DFT results

1. Na3Nb4O12Sr [Im-3], (3 1 0) facet: DFT-r2SCAN surface energy γ 1.27 J/m2
2. HgTe [P21/m], no spin: r2SCAN+rVV10 formation enthalpy -0.10 eV atom⁻¹; vs experiment: HgTe (F-43m): formation enthalpy -7.6 kcal/mol, or -0.165 eV/atom (298 K)
3. CaRb7SbTe3 [Immm]: DFT-HSE06 calculated minimum direct band gap 1.41 eV, calculated electronic band gap E_g with SOC included 1.33 eV
4. MgMnO2 [R-3m]: r2SCAN+U atomic volume 10.1 Å³/atom
5. MgMo2O4 [Fd-3m]: r2SCAN+U atomic volume 12.1 Å³/atom
6. BMg2N3Zn [P63/mmc]: DFT-r2SCAN atomic volume 12.1 Å³/atom
7. chalcopyrite As2CdSi: DFT-r2SCAN ionisation energy of a hydrogen-like donor 5.6 meV, donor Bohr radius 92.5 angstrom, ε_static (point-charge screening) 13.9
8. Al5GaO9 [P-3]: DFT-HSE06 calculated band gap E_g 7.17 eV
9. CdI2-type Se2Sn: r2SCAN+rVV10 calculated minimum direct band gap 1.45 eV; vs experiment: smallest direct gap 1.62 eV (optical measurement)
10. CdCu2SiTe4 [Pmn21]: DFT-r2SCAN atomic volume 28.0 Å³/atom
11. Au2Ge5 [Pmma]: DFT-r2SCAN atomic volume 21.5 Å³/atom
12. As3BN [P1]: DFT-r2SCAN volumetric mass density 3.65 g/cm3, ΔE vs. competing phases 32 meV/atom, E_coh 4.44 eV atom⁻¹
13. Ge5Mn6Pd7 [Imm2], (2 3 1) facet: DFT-r2SCAN surface energy γ 1.20 J/m2
14. B12Ba3Li2Se3 [P-4m2]: r2SCAN, for its lowest face surface formation energy per unit area 0.19 J/m2
15. La3ScO6 [P21/c]: DFT-HSE06 atomic volume 15.2 Å³/atom
16. AsLaO4 [I41/amd], (1 0 0) facet: DFT-r2SCAN surface energy γ 0.59 J/m2
17. AgBa3FO6Te [P21/m]: DFT-r2SCAN volumetric mass density 6.34 g/cm3, ΔE vs. competing phases 31 meV/atom, E_coh 4.74 eV atom⁻¹
18. RbKCu2Te2 [P2/m], interstitial H: the study of a defect (r2SCAN, against HSE06's band edges) E_f(H_i⁺, E_F = E_VBM) 1.81 eV, formation energy of the defect with the Fermi level at mid-gap, under growth conditions that favour it 0.79 eV
19. AcBeGe [P63/mmc]: DFT-r2SCAN K_0 74 GPa
20. Ba4Sn3O10 [Cmce]: DFT-r2SCAN net magnetic moment μ 0.00 μB/atom
21. Na2O2 [P-62m], (10-12) facet: DFT-PBEsol (remark: may be polar) surface energy γ 0.67 J/m2
22. Al6Cu7O14Sc [R-3]: HSEsol volumetric mass density 5.14 g/cm3, ΔE vs. competing phases 23 meV/atom
23. Ba2CuO6Ru [P4/mmm], neutral V_O: DFT-r2SCAN change in net magnetic moment per vacancy 1.33 μ_B
24. Ni3Te [I4/mmm]: DFT-r2SCAN volumetric mass density 7.70 g/cm3, ΔE vs. competing phases 52 meV/atom, E_coh 4.11 eV atom⁻¹, DOS at E_F 1.11 per eV per atom